Computed values

With HSE06, we obtain for InN4Sc3 (Cmmm) (-1.2% biaxial strain in the (001) plane) a theoretical smallest direct gap of 1.782 eV. With HSE06@PBE, we obtain for a sheet of Sb2Te3 a theoretical smallest direct gap of 1.183 eV. With GW (G0W0@PBE), we obtain for Al3As2P (P3m1) a theoretical smallest direct gap of 2.835 eV. In experiments on BN (hexagonal (h-BN), P63/mmc), the smallest direct gap is 6.4 eV (film, 300 K, photocurrent spectroscopy). Calculations on h-BN (P63/mmc) (-0.75% uniaxial strain along [1-100]) with PBE0@PBE yield a theoretical smallest direct gap of 5.609 eV.